{"compound": "Ta2Mo2O11", "space_group": "C2/m", "method": "DFT-HSE06", "calculated Eg (direct) [eV]": 3.37, "calculated energy gap including spin-orbit interaction [eV]": 2.58}
{"compound": "scandium hafnium sulfide (ScHf3S6)", "space_group": "C2/m", "system": "(10-1) slab", "method": "r²SCAN+rVV10", "surface energy per unit area [J m⁻²]": 0.8}
{"compound": "potassium manganese vanadium oxide (K2MnV2O7)", "space_group": "P42/mnm", "method": "r²SCAN+rVV10", "formation enthalpy [eV atom⁻¹]": -2.5}
{"compound": "Cr6AlSi2B6", "space_group": "Cmmm", "system": "spin-orbit: if heavy", "method": "DFT-r2SCAN", "ratio of worst-direction to best-direction resistivity in r2SCAN, after any SOC correction": 3.42, "phonon contribution to the resistivity at 77 K from Ziman's formula with the r2SCAN functional and any spin-orbit coupling (SOC) correction [μΩ-cm]": 0.67, "d ln ρe-ph/dT at room temperature (r2SCAN, SOC-corrected where applicable) [% per K]": 0.485, "electron Drude lifetime τD at room temperature from r2SCAN, with spin–orbit correction if any [fs]": 34.1, "plasma frequency (r2SCAN, with any SOC correction) [eV]": 3.16, "electrical resistivity of a square nanowire 8 nm wide at room temperature (r2SCAN, with any SOC correction) [μΩ-cm]": 16.8}
{"compound": "LuMgPt2Bi2 intermetallic", "space_group": "P-4m2", "method": "r²SCAN+rVV10", "formation enthalpy [eV atom⁻¹]": -0.8}
{"compound": "palladium tin selenide (PdSnSe4)", "space_group": "P2/c", "method": "HSE06+D3", "average volume per atom [Å^3/atom]": 22}
{"compound": "ZnGeAs2", "space_group": "I-42d", "system": "temperature: 300", "method": "Boltzmann equation in PET-MAD, on a structure that the potential relaxed and DFT didn't", "orientationally averaged κph at room temperature from the BTE with MLIP force constants [W/mK]": 21.45, "κL along the highest-κL direction (BTE, MLIP, 300 K) [W/mK]": 21.47, "lattice thermal conductivity along the least conductive direction at room temperature (BTE, machine-learned potential) [W/mK]": 21.44, "max-to-min anisotropy ratio of the phonon thermal conductivity at room temperature from BTE calculations with a machine-learned force field": 1.00, "mean phonon thermal conductivity κph at room temperature for isotopically pure material (Boltzmann transport, machine-learned force field) [W/mK]": 22.28, "mean relative phonon linewidth at room temperature (BTE, machine-learning potential) [%]": 0.61, "experimental value": "thermal conductivity = 11 W/(m K) (300 K)"}
{"compound": "TiO2", "space_group": "Pmmn", "method": "DFT-r2SCAN", "incompressibility [GPa]": 70, "experimental value": "TiO2 (rutile, P42/mnm): bulk modulus = 215.5 GPa (adiabatic, ultrasonic)"}
{"compound": "CaHf3C2N2", "space_group": "R-3m", "method": "DFT-r2SCAN", "formation enthalpy [eV atom⁻¹]": -1.4}
{"compound": "Zr3B3N", "space_group": "R-3m", "system": "spin-orbit: if heavy", "method": "DFT-r2SCAN", "electrical resistivity of a square nanowire 8 nm wide at room temperature (r2SCAN, with any SOC correction) [μΩ-cm]": 47.5}
{"compound": "thallium nickel oxide (Tl2Ni2O7)", "space_group": "C2", "system": "(130) slab, without spin polarization", "method": "r²SCAN+U", "remark": "may be polar", "surface energy per unit area [J m⁻²]": 1.0}
{"compound": "Al4GeSiAs4", "space_group": "R3m", "system": "temperature: 500", "method": "DFT-r2SCAN", "lattice thermal conductivity κL in the c direction at 500 K from the phonon BTE with the r2SCAN functional [W/mK]": 31.77}
{"compound": "manganese oxide (Mn3O4)", "space_group": "I41/amd", "system": "double counting: following, bands: pbesol, kelvin: 600, wavelength: 633", "method": "PBEsol+DMFT at 600 K with no U on the anions", "paramagnetic-phase gap from DMFT optics [eV]": 1.5, "DMFT-calculated reflectivity R at λ = 633 nm [%]": 15, "DMFT-calculated linear absorption coefficient for 633 nm light [per μm]": 2.5, "photon energy at which an insulator's DMFT absorption coefficient reaches 5 μm⁻¹ [eV]": 2.6, "DMFT-calculated solar absorptivity at a film thickness of 200 nm [%]": 31}
{"compound": "La3Cu3BiSb3", "space_group": "R3m", "system": "(0001) surface", "method": "DFT-r2SCAN", "remark": "perhaps lowered by a distortion", "surface energy per unit area [J m⁻²]": 0.5}
{"compound": "CdGeAs2", "space_group": "Pna21", "method": "r²SCAN+rVV10", "total magnetic moment per atom [μB/atom]": 0.0}
{"compound": "lanthanum yttrium nickel oxide (LaYNi2O7)", "space_group": "Imma", "method": "r²SCAN+U", "D_calc [g/cm3]": 6.05}